## Cs3 H3 Mo1 O3 (space group #146), -1% [1-100] uniaxial strain
HSE06 results
volume: 20.7 Å³/atom

## Al1 Fe1 Ga1 (space group #107), under 2 GPa
PET-OMat-S (machine-learned potential) results
volume: 12.8 Å³/atom

## Ag5 Pd4 (space group #71), under biaxial strain of +3% in the (100) plane
HSE06 results
volume: 16.9 Å³/atom

## ZrNbPd12Sb2 (space group I4/mmm), -0.8% uniaxial strain along [100]
PET-OMat-S (machine-learned potential) results
volume: 16.3 Å³/atom

## BaSr2Co3O6 (space group C2)
PBEsol results
volume: 14.7 Å³/atom

## Mo1 N2 Ta3 (space group #156), under biaxial strain of -1.5% in the (0001) plane
r2SCAN+SOC results
volume: 12.9 Å³/atom

## Au3 O6 Sc1 (space group #2)
MACE-MPA-0+D3(BJ) (machine-learned potential) results
remark: doubtful
volume: 13.9 Å³/atom

## Mg1 N1 O1 Sc1 (space group #57)
PET-MAD-S 1.6 (machine-learned potential) results
volume: 12.3 Å³/atom

## Al1 As2 In2 Sb1 (space group #164), under biaxial strain of -0.5% in the (0001) plane
PBEsol results
volume: 22.5 Å³/atom

## Ca8 Pd1 (space group #225)
r2SCAN results
volume: 39.7 Å³/atom

## CuGaSiSe4 (space group Aem2)
PET-OMat-S (machine-learned potential) results
volume: 24.1 Å³/atom

## TiSi2-type TiGe<sub>2</sub>
PET-MAD-S 1.6 (machine-learned potential) results
volume: 15.9 Å³/atom
expt.: volume = 15.97 Å³/atom (diffraction)